tetragonal Al8Cu7LiS32Zn16 in I-42m by B3LYP => density 3.53 g/cm3, energy above the lowest-energy combination of other phases 1 meV per atom
orthorhombic C2Ta2Zr(1 0 3) surface in Immm by r2SCAN => surface formation energy 2.20 J m-2
monoclinic N4Sc2Zr3 in C2/m by r2SCAN => cell volume per atom 13.2 Å³ per atom
hexagonal InNi4Sb in P-6m2 by r2SCAN => modulus of elasticity in shear 38 GPa, E 105 GPa
TaRhSi in Pnma by r2SCAN+rVV10 => density 12.00 g/cm3, energy above the lowest-energy combination of other phases -155 meV per atom, E_coh 7.23 eV per atom, N(E_F) 0.17 per eV per atom
orthorhombic O5V2 in Pmmn by HSE06 => computed lowest direct bandgap 4.07 eV, density 3.12 g/cm3, energy above the lowest-energy combination of other phases -34 meV per atom; vs experimental value: smallest direct gap 2.3 eV (powder, diffuse reflectance), density 3.35 g/cm³ (298 K)
tetragonal Se4Ti5(1 1 0) surface in I4/m by RPBE => RPBE-calculated hydrogen adsorption energy ΔE_H* 0.04 eV
tetragonal Cs3I7In2 in I4/mmm, neutral I-site vacancy (V_I), I-rich by r2SCAN+rVV10 => defect formation enthalpy ΔH_f 1.35 eV
tetragonal AlFe7(0 0 1) surface in I4/mmm by RPBE (remark: on the Fe side of (001), next to Fe) => DFT-RPBE N2 dissociation barrier starting from the gas-phase molecule 1.01 eV, RPBE energy barrier for N2 dissociation from the molecularly adsorbed state 1.23 eV, RPBE transition-state energy for N2 dissociation 1.006 eV, dissociative chemisorption energy of N2 with fragments on neighbouring sites at the RPBE level -1.50 eV
monoclinic Ca2GaNPb in P21/m by r2SCAN => heat of formation -0.55 eV per atom
Sr2ScSbO6 in P21/c by HSE06, of the electrons alone, at long wavelengths => refractive index anisotropy (Δn) 0.008, refr. index 1.926
tetragonal AgInSe3Zn in I-42d by r2SCAN+rVV10 => modulus of elasticity in shear 17 GPa, E 46 GPa